Computed values

When Lu1 Na1 Po2 (space group R-3m) (+1.6% strain applied along the [11-20] axis) is calculated with DFT (PBEsol), the average volume per atom is 32.3 Å³ per atom.
When Mn3NiN (space group P-4m2) is calculated with DFT (r2SCAN), the average volume per atom is 11.7 Å³ per atom. As measured, Mn3NiN (Pm-3m) has a volume of 11.74 Å³/atom (diffraction).
We ran PET-OMat-S (machine-learned potential) on Cd5 S2 Se3 (space group R3m) (+0.5% (0001) biaxial strain) and found that its average volume per atom is 28.5 Å³ per atom.
We ran BEEF-vdW on Hf1 Pt3 Zn3 Zr2 (space group Amm2) and found that its average volume per atom is 17.8 Å³ per atom.